OFR2 gives Zr3Sn [Pm-3m] a density of states within about 0.4 eV of the Fermi energy of 1.193 states/eV per atom.
DFT-r2SCAN predicts that Hf₂C [Fd-3m, #227] has a density of states within about 0.4 eV of the Fermi energy of 0.366 states/eV per atom, a Voigt–Reuss–Hill shear modulus of 81.89 GPa, an isotropic Young's modulus in the Voigt–Reuss–Hill (VRH) scheme of 209.1 GPa, an elastic stiffness c11 of 215.6 GPa, an elastic stiffness c12 of 126.6 GPa and an elastic stiffness c44 of 123.1 GPa.
DFT-PBEsol gives VTa₂N₃ [Ima2, #46] a density of states within about 0.4 eV of the Fermi energy of 0.253 states/eV per atom, a Voigt–Reuss–Hill shear modulus of 182.9 GPa, an isotropic Young's modulus in the Voigt–Reuss–Hill (VRH) scheme of 458.2 GPa, a Poisson's ratio (Hill) of 0.253, a polycrystalline longitudinal sound velocity of 6.788 km s⁻¹ and an isotropic aggregate V_S of 3.905 km s⁻¹.
rev-vdW-DF2 predicts that SnHfTe₄ [P-1, #2] has a density of states within about 0.4 eV of the Fermi energy of 0.442 states/eV per atom.
DFT (LDA) gives Zr2As2TeSe [Imm2] a density of states within about 0.4 eV of the Fermi energy of 0.173 states/eV per atom.
PBEsol+SOC predicts that FeSn2 [Fmmm] has a density of states within about 0.4 eV of the Fermi energy of 0.545 states/eV per atom, a largest local spin magnetic moment μ_spin of 1.658 Bohr magnetons and a max. abs. orbital moment on a single atom of 0.050 Bohr magnetons. When FeSn2 (I4/mcm) is measured, the ordered moment is 1.7 μB (for Fe, at 5 K).
DFT-r2SCAN predicts that ZrSnHfSe₅Te [Cm, #8] has a density of states within about 0.4 eV of the Fermi energy of 0.144 states/eV per atom.
DFT-PBEsol gives SnGe2C [Pmm2] a density of states within about 0.4 eV of the Fermi energy of 0.290 states/eV per atom.